Simulation summary

revPBE+D3 run on YAG (YAG) (Ia-3d, cubic) finished: K0 = 175 GPa [measured: bulk modulus 180 GPa]
r²SCAN run on fluorapatite (calcium fluoride phosphate) finished: effective isotropic shear modulus μ = 45.0 GPa, tensile modulus (isotropic) = 117 GPa, elastic modulus C11 = 153 GPa, elastic modulus C12 = 48.7 GPa, elastic modulus C13 = 68.3 GPa, elastic modulus C33 = 194 GPa [measured: shear modulus 46.6 GPa (fluorapatite), Young's modulus 119 GPa (ceramic), C11 150.5 GPa (fluoroapatite, single crystal), C12 50 GPa (by ultrasound, on a single crystal), C13 57.5 GPa (fluorapatite, sonic velocity), C33 178 GPa (apatite)]
HSEsol run on NiO (Fm-3m) finished: computed minimum direct band gap = 4.87 eV [measured: NiO (R-3m): band gap 4.0 eV (powder, O K-edge x-ray emission and absorption)]
HISS run on K2PdSe10 (Pbam), on the r2SCAN+rVV10 structure finished: computed minimum direct band gap = 1.95 eV
PBE+D3 run on ferroelectric sodium nitrite finished: top Γ-point phonon frequency ν_max with the long-range dipole-dipole (LO-TO) correction = 1333 cm^-1
PBEsol run on antimony selenoiodide (Pnma, orthorhombic) finished: top Γ-point phonon frequency ν_max with the long-range dipole-dipole (LO-TO) correction = 211 cm^-1
PBEsol run on AlB2-type manganese diboride (P6/mmm, hexagonal) finished: longitudinal acoustic velocity (vL) = 9.37 km s⁻¹, shear wave velocity = 5.63 km s⁻¹, Debye temperature θD = 942 K [measured: Debye temperature 630 K (calorimetric, low temperature, acoustic modes only convention, low-temperature heat capacity)]
r²SCAN run on SnFeRh2 (I4/mmm, tetragonal) finished: E_f = -0.38 eV/atom
revTPSS run on B2 PdAl (Pm-3m) finished: average volume per atom = 14.1 Å³ per atom
LDA run on Lu5Si3 (P63/mcm) finished: E_f = -0.74 eV/atom
r²SCAN+U, with HSE06's ε∞ run on rutile MnF2 (P42/mnm) finished: ε(0) = 7.3
AM05 run on MoCeO4Cl (Pc, monoclinic) finished: Ce spin magnetic moment ms = 0.54 Bohr magnetons, Mo spin magnetic moment ms = 0.04 Bohr magnetons
MS2 run on hexagonal rhenium diboride (P6_3/mmc, hexagonal) finished: K0 = 361 GPa [measured: bulk modulus 334 GPa]
HSE06+D3 run on erbium phosphate (I4_1/amd, tetragonal) finished: a-axis lattice constant = 6.794 Å, unit-cell parameter c = 5.943 Å [measured: a = 6.863, c = 6.007 Å (zircon)]
r²SCAN+D4 run on yttrium nickel borocarbide (I4/mmm, tetragonal) finished: K0 = 199 GPa [measured: bulk modulus 201.6 GPa (single crystal, 77 K, from ultrasonic single-crystal elastic constants)]
B3LYP run on Lu7CsS11 (Cmce, orthorhombic) finished: computed minimum direct band gap = 3.51 eV
OFR2 run on B2 GaRu (Pm-3m, cubic) finished: magnetization M = 0.00 μB per atom
PBE0 run on Os4CeP12 (Im-3, cubic) (remark: in its own antiferromagnetic order) finished: magnetization M = 0.00 μB per atom
r²SCAN+D3 run on neodymium orthoferrite (NdFeO3) (remark: in its own antiferromagnetic order; 4f moments left out) finished: magnetization M = 0.00 μB per atom
PBE run on SnCs2P2Se6 (P2_1/c, monoclinic) finished: E_f = -0.62 eV/atom
HSE06 run on IrCr3 (Pm-3n, cubic) (remark: in its own antiferromagnetic order) finished: magnetization M = 0.00 μB per atom
vdW-DF2 run on lutetium (P6_3/mmc, hexagonal) finished: K0 = 46 GPa [measured: bulk modulus 50 GPa]
optB86b-vdW run on vanadyl molybdate (P4/n, tetragonal) finished: average volume per atom = 13.3 Å³ per atom [measured: volume 13.30 Å³/atom (diffraction)]
MS2 run on alpha-uranium disilicide finished: magnetization M = 0.00 μB per atom